DFT results

monoclinic SnCuAgSe3 (Cm), -1.5% uniaxial strain parallel to [100]; DFT-PBEsol; unit-cell parameter a: 13.40 Å; unit-cell edge length b: 4.158 Å; lattice parameter c: 5.847 Å; volumetric mass density: 5.917 g/cm^3; average nearest-neighbor distance ⟨d_NN⟩: 2.444 Å; shortest center-to-vertex distance in the Cu coordination polyhedron: 2.371 Å
rhombohedral ordered AlAs0.75Sb0.25 (R3m), +3.6% isotropic strain within the (10-10) plane; HSEsol; calculated energy band gap: 0.85 eV
cubic NiFeO2 (Fd-3m); PW91 (remark: not the ground state); density of states within about 0.4 eV of the Fermi energy: 1.441 states/eV per atom; spin polarisation in the vicinity of the Fermi level: -38.47 %; largest on-site spin moment: 3.322 Bohr magnetons
B20 MnSi, +3% uniaxial strain parallel to [110]; LAK; density of states within about 0.2 eV of the Fermi energy: 0.288 states/eV per atom; spin polarisation in the vicinity of the Fermi level: -37.73 %; largest on-site spin moment: 2.434 Bohr magnetons [lab value: unstrained MnSi (B20, P213): ordered moment = 0.4 μB (for Mn, approximate, helical ordered state)]
cubic ScAs (Fm-3m), lattice fixed to that of ScP; DFT (LDA); density of states within about 0.2 eV of the Fermi energy: 0.139 states/eV per atom
Sn2PbSi5 (Pm), +2.4% biaxial strain in the (001) plane; DFT-PBEsol; density of states within about 0.2 eV of the Fermi energy: 0.041 states/eV per atom
orthorhombic NiCo4Si10 (Immm), at p = 4 GPa; DFT-r2SCAN; longest Si bond length in the first coordination shell: 2.665 Å; volume change: -1.940 %
trigonal WHfSSe3 (P3m1); rev-vdW-DF2; volume: 21.8 Å³ per atom
tetragonal ordered Mg0.5Cd0.5SnO2 (P4mm); DFT-PBE (remark: doubtful: it includes the strain energy of another functional's geometry); heat of formation: -1.29 eV per atom
Mg4H7F (Amm2); PET-MAD-S 1.6 (machine-learned potential); shear modulus (VRH average): 31.08 GPa; polycrystalline Young's modulus (Hill): 79.03 GPa; VRH Poisson's ratio: 0.272; isotropic aggregate V_P: 7.679 km s⁻¹; aggregate shear-wave velocity V_S: 4.301 km s⁻¹; elastic Debye temperature θ_D: 658.2 K
tetragonal ordered Ba0.5Sr0.5TiO3 (P4mm), (001) plane strained biaxially by +1.6%, remaining dimensions unchanged; DFT-PBE; average nearest-neighbor distance ⟨d_NN⟩: 2.092 Å; shortest center-to-vertex distance in the O coordination polyhedron: 1.826 Å; longest O bond length in the first coordination shell: 2.023 Å
orthorhombic AlB3P4 (Pmm2); GFN1-xTB (tight binding); volume: 18.5 Å³ per atom
orthorhombic WTa (Cmmm); DFT-r2SCAN; aggregate shear-wave velocity V_S: 2.013 km s⁻¹; elastic Debye temperature θ_D: 263.5 K
ZrSSe, ultrathin sheet; DFT-PBEsol; hole effective mass (harmonic mean over directions): 0.197 mₑ
Sc2GaAl2Sb5 (Cm), Cm order with 50% unlike pairs; LAK; calculated energy band gap: 1.06 eV
rhombohedral ScKSTe (R3m); MACE-MPA-0+D3(BJ) (machine-learned potential); volume: 26.5 Å³ per atom
ordered W0.5Mo0.5S2, ultrathin sheet, uniaxially strained in-plane by +2%, normal to a shortest lattice vector; DFT-PBEsol; electron affinity: 4.12 eV
BiSb3Se2Te4, sheet, -0.5% biaxial strain in its plane; DFT-PBE; calculated energy band gap: 0.69 eV
LaLuAl2O6 (I-42m); DFT-PBE; electron effective mass m*: 0.75 mₑ
rhombohedral ordered Cd0.2Mg0.8S (R3m); DFT-PBEsol (remark: without LO-TO splitting); highest phonon wavenumber at q = 0 (without LO–TO splitting): 398 1/cm
rhombohedral Fe3RuC4 (R3), -2.25% isotropic strain within the (11-20) plane; GLLB-SC (remark: doubtful); electron effective mass m*: 1.25 mₑ
trigonal Bi4SnTe7 (P-3m1); rev-vdW-DF2; volumetric mass density: 7.460 g/cm^3; average nearest-neighbor distance ⟨d_NN⟩: 3.124 Å; unit-cell parameter a: 4.438 Å; lattice parameter c: 24.11 Å; ⟨d_NN⟩ (Sn site, 6-fold coordination): 3.170 Å [lab value: a = 4.392, c = 23.99 Å]
rhombohedral ordered Ga0.4Al0.6As (R3m), -4.5% isotropic strain within the (10-10) plane; PET-OMat-S (machine-learned potential); volume: 22.2 Å³ per atom
KRbCd2F6 (Fm-3m); DFT-PBEsol; electron effective mass m*: 0.43 mₑ